LDA gives rhombohedral KSe3Cl (R3m) (remark: without LO-TO splitting) a highest Γ-point phonon frequency of 293 1/cm.
GGA-PBEsol predicts that orthorhombic AlLaO3 (Imma) (under +2.25% shear between [100] and [010]) (remark: without LO-TO splitting) has a highest Γ-point phonon frequency of 753 1/cm.
PET-OMat-S (machine-learned potential) predicts that trigonal ScBN2 (P3m1) (remark: without LO-TO splitting) has a highest Γ-point phonon frequency of 1105 1/cm.
SevenNet-l3i5 (machine-learned potential) predicts that cubic PbTiBa2O6 (Fm-3m) (remark: without LO-TO splitting) has a highest Γ-point phonon frequency of 687 1/cm.
GGA-PBE gives trigonal TaSiC2 (P3m1) (remark: without LO-TO splitting) a highest Γ-point phonon frequency of 713 1/cm.
PET-OMat-S (machine-learned potential) predicts that tetragonal MoMgPb2O6 (I4/m) (remark: without LO-TO splitting) has a highest Γ-point phonon frequency of 747 1/cm.
PET-MAD-S 1.6 (machine-learned potential) gives rhombohedral ordered SnS1.75Se0.25 (R3m) (remark: without LO-TO splitting) a highest Γ-point phonon frequency of 321 1/cm.
GGA-PBE gives YSc2N3 (P-3m1) (+2% uniaxial strain along [0001]) (remark: without LO-TO splitting) a highest Γ-point phonon frequency of 592 1/cm.
GGA-PBEsol gives rock-salt SnSb (Fm-3m) (+2.4% biaxial strain in the (001) plane) (remark: without LO-TO splitting) a highest Γ-point phonon frequency of 108 1/cm.
MACE-MPA-0+D3(BJ) (machine-learned potential) gives cubic Ti2SrPbO6 (Fm-3m) (lattice parameters set to BaSrTi2O6 values) (remark: without LO-TO splitting) a highest Γ-point phonon frequency of 776 1/cm.
GGA-PBEsol predicts that trigonal YLiSeTe (P3m1) (remark: without LO-TO splitting) has a highest Γ-point phonon frequency of 335 1/cm.
PET-OMat-S (machine-learned potential) predicts that cubic SnZrSr2O6 (Fm-3m) (remark: without LO-TO splitting) has a highest Γ-point phonon frequency of 800 1/cm.
Experiment gives Na2CO3 (C2/m) a highest zone-centre phonon of 1425 cm⁻¹ (film, 80 K, infrared absorption). GGA-PBE gives Na2CO3 (C2/m) (+0.75% biaxial strain in the (001) plane) (remark: without LO-TO splitting) a highest Γ-point phonon frequency of 1399 1/cm.
LDA predicts that anti-Ruddlesden-Popper Ca4P2O (biaxially strained by +2.25% in the (110) plane) (remark: without LO-TO splitting) has a highest Γ-point phonon frequency of 474 1/cm.
When NbC (Fm-3m) is measured, the zone-centre TO phonon is 17 THz (zone-centre optical mode, TO and LO not distinguished). WC gives cubic NbC (remark: without LO-TO splitting) a highest Γ-point phonon frequency of 536 1/cm.
vdW-DF-cx predicts that hexagonal ZnFeO2 (P-6m2) (remark: not the ground state; without LO-TO splitting) has a highest Γ-point phonon frequency of 446 1/cm.
Experiment gives unstrained InP (zinc blende, F-43m) a highest zone-centre phonon of 305 cm⁻¹ (single crystal, 300 K, Raman scattering). GGA-PBEsol predicts that cubic InP (F-43m) (biaxially strained by -1% in the (001) plane) (remark: without LO-TO splitting) has a highest Γ-point phonon frequency of 304 1/cm.
MACE-MPA-0 (machine-learned potential) predicts that tetragonal CuGdCaO4 (I4mm) (remark: without LO-TO splitting) has a highest Γ-point phonon frequency of 683 1/cm.
Stillinger-Weber (force field) predicts that a two-dimensional (2D) nanosheet of MoSe2 (uniaxial strain of +2% in the sheet plane, transverse to the shortest primitive vector, no Poisson relaxation) (remark: without LO-TO splitting) has a highest Γ-point phonon frequency of 404 1/cm.
GGA-PBEsol gives WGe2 (I4/mmm) (+1% biaxial strain in the (100) plane, other dimensions held) (remark: without LO-TO splitting) a highest Γ-point phonon frequency of 260 1/cm.
SevenNet-l3i5 (machine-learned potential) predicts that ZnSnN2 (R3m) (remark: without LO-TO splitting) has a highest Γ-point phonon frequency of 609 1/cm.
GGA-PBE gives trigonal Al3ScO6 (P-3m1) (at p = 12 GPa) (remark: without LO-TO splitting) a highest Γ-point phonon frequency of 795 1/cm.
MS2 predicts that orthorhombic SnHfO4 (Cmmm) (remark: without LO-TO splitting) has a highest Γ-point phonon frequency of 779 1/cm.
In the lab, ZnTe (F-43m) shows a highest zone-centre phonon of 177 cm⁻¹ (zinc blende, single crystal, 300 K, off-resonance Raman). GGA-PBEsol gives cubic ZnTe (F-43m) (remark: without LO-TO splitting) a highest Γ-point phonon frequency of 182 1/cm.